Calculated properties

| Crystal | Space group | Case | expt. | Functional | Remark | Result |
|---|---|---|---|---|---|---|
| RhPd2 | P-3m1 | neutral Pd vacancy, 27-atom cell | - | DFT (PBE) | - | density of states within about 0.4 eV of the Fermi energy 1.742 states/eV per atom |
| InTe | P63/mmc | - | InTe (P63/mmc): band gap 1.8 eV (film, 2 layers, scanning tunnelling spectroscopy) | HSE06@PBE | - | calculated minimum direct band gap 0.937 eV |
| Bi2SnTe4 | - | nanosheet | - | DFT (PBEsol) | - | length of lattice vector a 4.363 Å; thickness excluding van der Waals radii 11.16 Å |
| hcp Hf (10-10) | - | 5.5 Å thin film | - | DFT (PBEsol) | - | surface energy γ 2.05 J/m2 |
| Sn2GeSe6 | P-31m, trigonal | nanosheet, number of layers: 1 | - | r²SCAN+D3(BJ) | - | VBM depth below vacuum 6.18 eV |
| GaInS3 (010) | Cc, monoclinic | 13.3 Å thin film | bulk GaInS3 (P61): band gap 2.73 eV (imaging spectroscopic ellipsometry) | AM05 | - | calculated minimum direct band gap 1.617 eV |
| ordered TaW0.5Mo0.5Si4 | Cmm2, orthorhombic | Nb_Ta center (site 1 of 2), doped with 16.7% niobium | - | DFT (PBEsol) | - | density of states within about 0.4 eV of the Fermi energy 0.244 states/eV per atom |
| TiSi2O6 | C2, monoclinic | Ga_Ti center, substituted fraction x = 1/4 | - | r²SCAN+D3(BJ)-ATM | - | net magnetic moment of the simulation cell (spin only) 1 μ_B; max. atomic spin moment ms 0.135 μ_B |
| SiCO4 | C2221 | (110) surface, 13.5 Å film | - | DFT (PBE) | - | E_vac − E_CBM 5.47 eV |
| HfZr2Si3N8 | Pm | - | - | HSE06@PBE | - | calculated Eg 3.21 eV |
| TaNbW2C4 | P3m1 | neutral W vacancy (site 1 of 2), 32-atom cell, from the pure elements | - | AM05 | doubtful: it includes the strain energy of another functional's geometry | defect formation enthalpy ΔHf 1.74 eV |
| Ag3AsO4 | P-43n | - | formation enthalpy -634.3 kJ/mol (298 K) | PBE+D3 | doubtful: it includes the strain energy of another functional's geometry | heat of formation -0.60 eV per atom |
| ordered W0.5Mo0.5S0.5Te1.5 | P3m1, trigonal | Cl_S center, ε_biaxial = +2.4%, strain plane (0001) in the ordered-cell basis, doping level 1/4 | - | rev-vdW-DF2 | - | length of lattice vector a 3.523 Å; cell length c 13.51 Å; average nearest-neighbor distance at the 3-coordinate dopant site 2.583 Å; ΔV_atom/V_atom 0.432 % |
| SnSeS (110) | Imma, orthorhombic | 5.3 Å thin film | - | r2SCAN meta-GGA | - | E_vac − E_CBM 4.67 eV |
| Ag | Fm-3m, cubic | Pt_Ag center, substituted fraction x = 1/27 | - | DFT (PBE) | - | energy of substitution -0.20 eV |
| CrTiSe2 | P-3m1, trigonal | - | - | MACE-MPA-0 (machine-learned potential) | - | heat of formation -0.70 eV per atom |
| ordered Hf0.4Zr0.4Ti0.2N | Immm, orthorhombic | - | - | PET-OMat-S (machine-learned potential) | - | atomic volume 11.5 Å³ per atom |
| NiPdFe2Sb12 | P-1, triclinic | - | - | DFT (PBE) | - | calculated electronic gap between occupied and empty levels 0.158 eV |
| ordered Mg0.5Cd0.5S0.5Te0.5 (11-20) | P3m1, trigonal | 8.6 Å thin film | - | PBEsol+D3(BJ) | - | E_vac − E_CBM 4.00 eV |
| ordered Hf0.5Zr0.5NCl | - | In_Zr center in a sheet, substituted fraction x = 1/4 | - | DFT (PBE) | - | net magnetic moment of the simulation cell (spin only) 1 μ_B; max. atomic spin moment ms 0.224 μ_B |
| PtNi2 | I4/mmm | - | - | DFT (PBEsol) | - | heat of formation -0.03 eV per atom |
| MoZrS4 | P-6m2, hexagonal | neutral Mo_S center (next to 3 Mo), pure-element reservoirs, 24-atom supercell | - | DFT (PBE) | doubtful: it includes the strain energy of another functional's geometry | defect formation enthalpy ΔHf 3.56 eV |
| Bi3SbSe3Te3 (010) | Cm, monoclinic | 8.5 Å thin film | - | DFT (PBE) | - | E_vac − E_CBM 3.81 eV |
| A15 AuTi3 | - | Hf_Ti center, doped with 8.33% hafnium | - | rSCAN | - | density of states within about 0.4 eV of the Fermi energy 0.999 states/eV per atom |
| ScNbO4 | Pmn21 | - | - | DFT (PBEsol) | - | length of lattice vector a 3.384 Å; b lattice parameter 7.555 Å; cell length c 5.302 Å; theoretical density 4.945 g/cm³; average nearest-neighbor distance ⟨dNN⟩ 1.959 Å; shortest interatomic distance d_min 1.837 Å |
| rock-salt NaBr (110) | - | 4.2 Å thin film | bulk NaBr (Fm-3m): band gap 7.1 eV | DFT (PBEsol) | - | calculated Eg 3.95 eV |
| Nb2Ti2CN3 | I4/mmm, tetragonal | - | - | DFT (PBE) | - | density of states within about 0.4 eV of the Fermi energy 0.409 states/eV per atom |
| PtIrSi2 | P2_1/m, monoclinic | neutral Pt_Ir center, 32-atom host supercell | - | PW91 | - | density of states within about 0.4 eV of the Fermi energy 0.172 states/eV per atom |
| Ge | P43212 | P substituting for Ge (site 1 of 2), 1 in 24 | - | DFT (PBE) | - | length of lattice vector a 6.035 Å; cell length c 7.036 Å; average nearest-neighbor distance at the 4-coordinate dopant site 2.467 Å; ΔV_atom/V_atom -0.438 % |
| wurtzite AlAs | P63mc | neutral As vacancy, 36-atom cell | - | r2SCAN meta-GGA | - | mean radial displacement of the defect's first coordination shell (positive outward) -0.217 Å; max. displacement of host atoms 0.307 Å |
| AlYN2 (11-20) | R-3m, rhombohedral | 8.0 Å thin film | - | DFT-LDA | - | VBM depth below vacuum 3.41 eV |
| In3PAsSb | Imm2 | (010) surface, 8.9 Å film | - | r2SCAN meta-GGA | - | average nearest-neighbor distance ⟨dNN⟩ 2.621 Å; geometric slab thickness excluding atomic radii 7.230 Å; shortest interatomic distance d_min 2.530 Å |